{"compound": "ReSSe", "system": "2D sheet", "method": "revPBE", "density of states within about 0.2 eV of the Fermi energy [states/eV per atom]": 1.027, "average two-dimensional elastic modulus E2D [N/m]": 32.25}
{"compound": "Cd2SSe", "space_group": "P3m1", "system": "at 1 GPa", "method": "DFT (r2SCAN)", "average volume per atom [Å³/atom]": 26.7}
{"compound": "tetragonal PbTiO2Se", "space_group": "P4/mmm, #123", "method": "DFT (PBE)", "average volume per atom [Å³/atom]": 16.9}
{"compound": "orthorhombic HfPtSi2", "space_group": "Pmmm, #47", "system": "fixed TiPtSi2 cell", "method": "DFT (PBEsol)", "⟨dNN⟩ [Å]": 2.599, "avg. NN distance at the Hf site (12 neighbors) [Å]": 2.717}
{"compound": "LiAsSe2", "space_group": "P4/mmm", "method": "PET-MAD-S 1.6 (machine-learned potential)", "Debye temperature from elastic constants [K]": 303.5}
{"compound": "B2 AgMg", "space_group": "Pm-3m", "measured": "volume 17.64 Å³/atom (diffraction)", "method": "SevenNet-0 (machine-learned potential)", "average volume per atom [Å³/atom]": 18.6}
{"compound": "BaPbHf2O6", "space_group": "Cm", "method": "DFT (r2SCAN)", "average volume per atom [Å³/atom]": 14.3}
{"compound": "monoclinic GeSiN2O", "space_group": "Cc, #9", "system": "-2% strain applied along the [010] axis", "method": "BLYP", "CBM effective mass [m0]": 0.51}
{"compound": "rhombohedral GeSe", "measured": "GeSe (Pnma): volume 22.57 Å³/atom (diffraction)", "method": "DFT (PBEsol)", "average volume per atom [Å³/atom]": 21.9}
{"compound": "PtNi3Ge2Si2", "space_group": "Pm", "method": "DFT (PBE)", "heat of formation [eV atom⁻¹]": -0.44}
{"compound": "cubic ordered Cd0.75Hg0.25Te", "space_group": "P-43m, #215", "system": "(001) in-plane biaxial strain of +1%", "method": "DFT-LDA", "ΔE vs. the undeformed cell [meV/atom]": 0.847, "mean in-plane stress σ∥ (positive = tensile) [GPa]": 0.433}
{"compound": "monoclinic Ag2PdP2O7", "space_group": "C2/c, #15", "system": "(010) in-plane biaxial strain of +1%", "method": "DFT-LDA", "mean in-plane stress σ∥ (positive = tensile) [GPa]": 1.268}
{"compound": "InGaAsSb", "space_group": "R3m", "system": "-0.75% uniaxial strain along [11-20]", "method": "DFT-LDA", "average volume per atom [Å³/atom]": 27.6}
{"compound": "orthorhombic VNiTa2Si2", "space_group": "Amm2, #38", "system": "at a pressure of 6 GPa", "method": "optB88-vdW", "density of states within about 0.2 eV of the Fermi energy [states/eV per atom]": 0.635}
{"compound": "tetragonal LaBiAl2O6", "space_group": "P4/nbm, #125", "method": "PBE0", "computed energy band gap [eV]": 4.72}
{"compound": "rhombohedral CdSnO3", "space_group": "R32, #155", "measured": "CdSnO3 (perovskite structure, Pnma): longitudinal speed of sound 6.33 km/s (polycrystal), transverse speed of sound 3.38 km/s (polycrystal)", "method": "MACE-MPA-0 (machine-learned potential)", "elastic constant C44 [GPa]": 45.90, "Voigt-Reuss-Hill Poisson ratio ν_VRH": 0.346, "longitudinal sound velocity vl (polycrystalline) [km/s]": 5.388, "aggregate shear-wave velocity VS [km/s]": 2.611, "Debye temperature from elastic constants [K]": 368.1}